With r²SCAN, we obtain for Hg2Zn4TeSSe4 (C2) a cell volume per atom of 25.2 Å^3/atom.
Calculations on monoclinic potassium dichloroiodate (#15) with r²SCAN yield a cell volume per atom of 37.9 Å^3/atom. In the lab, KICl2 (P21/c) shows a volume of 33.47 Å³/atom (diffraction).
With MACE-MPA-0 (machine-learned potential), we obtain for trigonal HfVW (#156) a cell volume per atom of 17.1 Å^3/atom.
With r2SCAN+D3(BJ), we obtain for tetragonal SeTa2 (#129) (-0.8% [110] uniaxial strain) a cell volume per atom of 18.6 Å^3/atom. As measured, unstrained SeTa2 (P4/nmm) has a volume of 18.67 Å³/atom (diffraction).
Calculations on orthorhombic AlCuTa (#74) with HSE06 yield a cell volume per atom of 14.5 Å^3/atom.
With HSE06, we obtain for tetragonal In5LaRh (#123) a cell volume per atom of 24.1 Å^3/atom.
With GFN1-xTB (tight binding), we obtain for tetragonal AsIn5P4 (#82) a cell volume per atom of 26.9 Å^3/atom.
With r²SCAN, we obtain for Mn4Pd4Ge (I4/mmm) (remark: not the ground state) a cell volume per atom of 15.0 Å^3/atom.
Calculations on tetragonal Ba4C2CuNaO10 (#121) (under 3 GPa pressure) with PBEsol yield a cell volume per atom of 13.7 Å^3/atom.
Calculations on monoclinic O4Rb4Ru (#12) with r2SCAN+rVV10 yield a cell volume per atom of 20.6 Å^3/atom.
With PBEsol, we obtain for CaCuZn2Sn (Fmm2) a cell volume per atom of 19.4 Å^3/atom.
With PBEsol, we obtain for V2ZrN (Cmmm) a cell volume per atom of 13.0 Å^3/atom.
Calculations on BaSrPd2Ge6 (Amm2) with PBEsol yield a cell volume per atom of 20.7 Å^3/atom.
Calculations on Ge3Si2 (R-3m) (+1.5% biaxial strain in the (0001) plane) with CAM-B3LYP yield a cell volume per atom of 22.2 Å^3/atom.
Calculations on tetragonal In2LiSbTe2 (#119) with HSE06 yield a cell volume per atom of 33.8 Å^3/atom.
With MACE-MPA-0 (machine-learned potential), we obtain for aluminum arsenide (-0.5% equibiaxial strain in (111)) a cell volume per atom of 23.2 Å^3/atom. As measured, unstrained AlAs (F-43m) has a volume of 22.67 Å³/atom (diffraction).